## Ga2S2Se [I41md]
GGA-PBEsol results
calculated E<sub>gap</sub>: 2.3 eV

## ordered Sn<sub>0.5</sub>Ge<sub>1.5</sub>SiN<sub>4</sub> [No. 166]
LDA+SOC results
remark: doubtful: it includes the strain energy of another functional's geometry
E<sub>f</sub>: -0.5 eV atom⁻¹

## ScSbSe<sub>3</sub> [No. 11]
PET-OMat-S+D3(BJ) (machine-learned potential) results
E<sub>f</sub>: -1.0 eV atom⁻¹

## Ca<sub>5</sub>MgTe<sub>6</sub> [No. 157]
GGA-PBEsol results
V/N: 37 A^3/atom

## VNb2C2 [R-3m]
r²SCAN results
crystallographic density D<sub>x</sub>: 7.206 g cm⁻³
average nearest-neighbor distance ⟨d<sub>NN</sub>⟩: 2.144 Å
unit-cell edge length a: 3.098 Å
unit-cell edge length c: 21.68 Å
average V-site bond length (6 nearest neighbors): 2.146 Å

## ordered Mo<sub>0.25</sub>W<sub>0.75</sub>N [No. 38]
PET-OMAD-S (machine-learned potential) results
Voigt–Reuss–Hill shear modulus: 114.2 GPa
VRH-averaged elastic modulus E: 309.1 GPa
Poisson's ratio (Hill): 0.353
v<sub>L</sub> (polycrystal): 5.879 km s⁻¹
transverse acoustic velocity v<sub>T</sub> in polycrystalline form: 2.804 km s⁻¹
Debye temperature from elastic wave velocities: 435.1 K

## FeIn [No. 191]
HISS results
magnetization M: 1.3 Bohr magnetons per atom

## Sn<sub>3</sub>PbSi<sub>2</sub> [No. 44]
GGA-PBEsol results
V/N: 30 A^3/atom

## ordered Cd<sub>0.125</sub>Zn<sub>0.875</sub>S<sub>0.625</sub>Se<sub>0.375</sub> [No. 156]
r²SCAN results
calculated smallest valence-to-conduction band gap at the same k-point: 1.361 eV

## Cu<sub>2</sub>CdGeSeTe<sub>3</sub> [No. 8], biaxial ε<sub>∥</sub> = +1.5%, (001) plane
r²SCAN results
remark: without LO-TO splitting
highest-frequency Γ mode without LO–TO splitting: 231 cm^-1

## MgY<sub>2</sub>Cu [No. 65]
HSE results
V/N: 25 A^3/atom

## ordered In<sub>0.25</sub>Ga<sub>0.75</sub>As<sub>0.25</sub>Sb<sub>0.75</sub> [No. 156]
r²SCAN results
V/N: 29 A^3/atom

## MgZr2Rh [P4mm], at 1.5 GPa
LAK results
electronic density of states near the Fermi level (within about 0.2 eV): 0.470 states/eV per atom
mean Fermi velocity ⟨v<sub>F</sub>⟩: 4.086 10⁵ m/s

## SrGeN<sub>2</sub> [No. 122]
PET-OMat-S+D3(BJ) (machine-learned potential) results
single-crystal elastic constant C44: 73.09 GPa
Poisson's ratio (Hill): 0.287
v<sub>L</sub> (polycrystal): 5.930 km s⁻¹
transverse acoustic velocity v<sub>T</sub> in polycrystalline form: 3.243 km s⁻¹
Debye temperature from elastic wave velocities: 443.1 K

## KScS<sub>2</sub> [No. 164]
GGA-PBEsol results
V/N: 23 A^3/atom
experiment: KScS2 (R-3m): volume 22.76 Å³/atom (292 K, diffraction)

## Ag2CdSnS2Se2 [C2]
GGA-PBEsol results
bulk modulus K: 57 GPa

## WMn<sub>2</sub>Pt [No. 123], under uniaxial strain of +1.6% in the [110] direction
PBEsol+DMFT results
maximum dynamically screened moment of a d shell in the paramagnetic state: 1.081 μ_B
largest instantaneous d-shell magnetic moment: 2.247 μ_B
QP mass enhancement: 2.358

## CaF2 [Fm-3m], -2% uniaxial strain along [110]
r2SCAN+D4 results
remark: without LO-TO splitting
highest-frequency Γ mode without LO–TO splitting: 340 cm^-1
experiment: unstrained CaF2 (fluorite, Fm-3m): highest zone-centre phonon 320 cm⁻¹ (Raman spectroscopy)

## BaRh3B2 [P6/mmm]
GGA-PBEsol results
calculated E<sub>gap</sub>: 0.0 eV

## ordered BeSn<sub>0.5</sub>Ge<sub>0.5</sub>P<sub>2</sub> [No. 82]
GGA-PBEsol results
single-crystal elastic constant C33: 140.6 GPa
single-crystal elastic constant C44: 69.63 GPa
Poisson's ratio (Hill): 0.221
v<sub>L</sub> (polycrystal): 6.511 km s⁻¹
transverse acoustic velocity v<sub>T</sub> in polycrystalline form: 3.899 km s⁻¹
Debye temperature from elastic wave velocities: 486.6 K

## Zr<sub>2</sub>TaRu<sub>6</sub>In<sub>3</sub> [No. 65]
MACE-MPA-0 (machine-learned potential) results
bulk modulus K: 180 GPa

## NbAl<sub>5</sub> [No. 182]
GGA-PBEsol results
ρ(300 K): 72 μΩ cm

## HfZr<sub>2</sub>MoN<sub>4</sub> [No. 187]
HSEsol results
V/N: 11 A^3/atom

## InAl5N4As2 [R3], +0.8% biaxial strain in the (0001) plane
r²SCAN results
total energy per atom referenced to zero strain: 1.661 meV/atom
half-trace of the in-plane stress tensor (compression negative): 2.089 GPa